Calculated properties

With HSE06, we obtain for AlYN$_{2}$ (P$\bar{4}$m2) a calculated widest gap near the Fermi level of 1.962 eV and a calculated gap between filled and empty levels of 1.962 eV.
Calculations on Pd$_{\mathrm{Si}}$ in In$_{2}$Si$_{2}$O$_{7}$ (Fd$\bar{3}$m) (substituted fraction x = 1/8) with SCAN+rVV10 yield a calculated widest gap near the Fermi level of 2.615 eV and a calculated gap between filled and empty levels of 2.615 eV.
With HSE06, we obtain for neutral Al$_{\mathrm{i}}$ in Al$_{4}$Ga$_{3}$As$_{6}$Sb (Imm2) (28-atom supercell) a calculated widest gap near the Fermi level of 0.350 eV and a calculated gap between filled and empty levels of 0.000 eV.
With PBEsol, we obtain for KNaC2 (Pnma) a calculated widest gap near the Fermi level of 3.919 eV and a calculated gap between filled and empty levels of 3.919 eV.
With r²SCAN, we obtain for Sb$_{\mathrm{Te}}$ (site 2 of 2) in Ga$_{2}$Ag$_{2}$SeTe$_{3}$ (C2) (substituted fraction x = 1/12) a calculated widest gap near the Fermi level of 0.431 eV and a calculated gap between filled and empty levels of 0.029 eV.
With BLYP, we obtain for PbTl$_{4}$Te$_{3}$ (I4/mcm) a calculated widest gap near the Fermi level of 0.246 eV and a calculated gap between filled and empty levels of 0.246 eV. As measured, it has a band gap of 0.19 eV (tetragonal, single crystal, ellipsometry / UV-vis diffuse reflectance).
Calculations on a neutral Se vacancy in Cd4S3Se (P-4m2) (32-atom cell) with LDA yield a calculated widest gap near the Fermi level of 1.264 eV and a calculated gap between filled and empty levels of 1.264 eV.
Calculations on neutral V$_{\mathrm{As}}$ (site 3 of 3) in Al$_{5}$GaPAs$_{5}$ (R3) (24-atom supercell) with DD-RSH-CAM (remark: doubtful: the moment doesn't fit the electron count, so bands are partly filled on this k-mesh) yield a calculated widest gap near the Fermi level of 1.103 eV, a calculated gap between filled and empty levels of 0.000 eV, a net spin moment of the cell of 0.750 μB and a largest spin moment on one atom of 0.116 μB.
With r2SCANh, we obtain for H$_{\mathrm{O}}$ in β-BeO (substituted fraction x = 1/32) a calculated widest gap near the Fermi level of 5.549 eV, a calculated gap between filled and empty levels of 2.682 eV, a net spin moment of the cell of 1 μB and a largest spin moment on one atom of 0.148 μB. Experiment gives undoped BeO (P63mc) a band gap of 10.4 eV.
Calculations on β-cristobalite SiO2 (I-42d) with optB86b-vdW yield a calculated widest gap near the Fermi level of 5.712 eV and a calculated gap between filled and empty levels of 5.712 eV. In experiments on SiO2 (hexagonal, P3121), the band gap is 8.9 eV (direct).
Calculations on Fe substituting for Rh (7-fold site) in Nb4Rh5As5 (C2) (1 in 10) with HSE06 yield a calculated widest gap near the Fermi level of 0.852 eV, a calculated gap between filled and empty levels of 0.852 eV, a net spin moment of the cell of 1 μB and a largest spin moment on one atom of 1.988 μB.
With DD-RSH-CAM, we obtain for Cl$_{\mathrm{Se}}$ (site 2 of 2) in PdNa$_{2}$Se$_{2}$ (Cmc2$_{1}$) (dopant: Cl, 8.33%) (remark: doubtful: a hybrid seldom loses a moment, so this one has probably kept a false state from its start) a calculated widest gap near the Fermi level of 1.405 eV, a calculated gap between filled and empty levels of 0.000 eV, a net spin moment of the cell of 0.000 μB and a largest spin moment on one atom of 0.000 μB.
With TASK, we obtain for neutral V$_{\mathrm{As}}$ (site 2 of 3) in Al$_{6}$GaAs$_{7}$ (R3) (56-atom supercell) a calculated widest gap near the Fermi level of 1.091 eV and a calculated gap between filled and empty levels of 0.456 eV.
With optPBE-vdW, we obtain for Al$_{\mathrm{Cd}}$ (site 6 of 7) in Cd$_{7}$MgSSe$_{7}$ (P3m1) (substituted fraction x = 1/21) (remark: doubtful) a calculated widest gap near the Fermi level of 0.500 eV.
With r2SCAN+rVV10, we obtain for Ti$_{\mathrm{Al}}$ (site 1 of 2) in AlIn$_{3}$N$_{4}$ (Pm) (substituted fraction x = 1/4) a calculated widest gap near the Fermi level of 0.573 eV and a calculated gap between filled and empty levels of 0.000 eV.
Calculations on Pt$_{\mathrm{Ti}}$ in rhombohedral TiBaO$_{3}$ (R3m) (substituted fraction x = 1/9) with r2SCAN50 yield a calculated widest gap near the Fermi level of 7.007 eV and a calculated gap between filled and empty levels of 7.007 eV. In experiments on undoped TiBaO3 (tetragonal, P4mm), the band gap is 3.3 eV.
With DD-RSH-CAM, we obtain for Zr$_{\mathrm{V}}$ in wolframite-type VInO$_{4}$ (P2/c) (substituted fraction x = 1/4) a calculated widest gap near the Fermi level of 2.747 eV, a calculated gap between filled and empty levels of 2.747 eV, a net spin moment of the cell of 1 μB and a largest spin moment on one atom of 0.534 μB.
Calculations on neutral Fr$_{\mathrm{Rb}}$ in Rb$_{2}$FrBr$_{3}$ (P$\bar{3}$m1) (24-atom supercell) with DD-RSH-CAM yield a calculated widest gap near the Fermi level of 7.332 eV and a calculated gap between filled and empty levels of 7.332 eV.
Calculations on Bi substituting for Hg in Cd2HgZnTe4 (Pm) (1 in 4) with TM yield a calculated widest gap near the Fermi level of 0.906 eV and a calculated gap between filled and empty levels of 0.000 eV.
Calculations on neutral V$_{\mathrm{Bi}}$ (site 1 of 2) in BiCaO$_{3}$ (C2/c) (40-atom supercell) with HSE06 yield a calculated widest gap near the Fermi level of 0.248 eV and a calculated gap between filled and empty levels of 0.000 eV.
Calculations on neutral Zr$_{\mathrm{Hf}}$ in ZrHfS$_{2}$Se$_{2}$ (P2$_{1}$/m) (24-atom supercell) with TASK yield a calculated widest gap near the Fermi level of 1.396 eV and a calculated gap between filled and empty levels of 1.396 eV.
With HSE06, we obtain for Sn$_{\mathrm{Lu}}$ in beta-Lu$_{2}$Si$_{2}$O$_{7}$ (substituted fraction x = 1/6) a calculated widest gap near the Fermi level of 2.934 eV, a calculated gap between filled and empty levels of 1.294 eV, a net spin moment of the cell of 1 μB and a largest spin moment on one atom of 0.258 μB. Experimentally, undoped Lu2Si2O7 (C2/m) has an optical gap of 7.15 eV (10 K, exciton peak in synchrotron VUV luminescence excitation).
With r²SCAN, we obtain for Ti$_{2}$Al$_{2}$BaO$_{8}$ (P$\bar{3}$) a calculated widest gap near the Fermi level of 5.288 eV and a calculated gap between filled and empty levels of 5.288 eV.
Calculations on P substituting for As in AsOF (P21/c) (1 in 8) with GW (G₀W₀@r2SCAN) yield a calculated widest gap near the Fermi level of 6.484 eV and a calculated gap between filled and empty levels of 6.484 eV.
Calculations on AlTl$_{2}$F$_{5}$ (Cmcm) with HSE06 yield a calculated widest gap near the Fermi level of 5.045 eV and a calculated gap between filled and empty levels of 5.045 eV.
Calculations on Hg substituting for Zn (next to 4 S) in Zn5S2Te3 (I-4m2) (1 in 15) with HSE06 yield a calculated widest gap near the Fermi level of 1.904 eV and a calculated gap between filled and empty levels of 1.904 eV.
Calculations on Lu2V2SeO7 (P1) (middle pair) with DD-RSH-CAM yield a calculated widest gap near the Fermi level of 3.080 eV and a calculated gap between filled and empty levels of 3.080 eV.
With PBEsol, we obtain for a neutral In vacancy in InAl5PAs5 (P3m1) (48-atom cell) a calculated widest gap near the Fermi level of 0.689 eV and a calculated gap between filled and empty levels of 0.000 eV.
With AM05, we obtain for Pd$_{\mathrm{Sn}}$ in SnCa$_{2}$O$_{4}$ (Pbam) (substituted fraction x = 1/4) a calculated widest gap near the Fermi level of 1.377 eV and a calculated gap between filled and empty levels of 1.377 eV. Experimentally, undoped SnCa2O4 (Pbam) has a band gap of 5.05 eV.
Calculations on As$_{\mathrm{P}}$ in Cu$_{3}$PS$_{4}$ (I$\bar{4}$2m) (substituted fraction x = 1/4) with GW (G₀W₀@r2SCAN) yield a calculated widest gap near the Fermi level of 1.117 eV and a calculated gap between filled and empty levels of 1.117 eV.
Calculations on neutral V$_{\mathrm{Ti}}$ (7-fold site) in Ru$_{3}$Ti$_{2}$Sb$_{2}$ (R3m) (28-atom supercell) with HSE06 yield a calculated widest gap near the Fermi level of 0.702 eV and a calculated gap between filled and empty levels of 0.000 eV.
Calculations on As$_{\mathrm{Te}}$ (site 2 of 3) in Cd$_{3}$SeTe$_{2}$ (P$\bar{4}$m2) (substituted fraction x = 1/8) with HSE06 yield a calculated widest gap near the Fermi level of 1.042 eV and a calculated gap between filled and empty levels of 0.000 eV.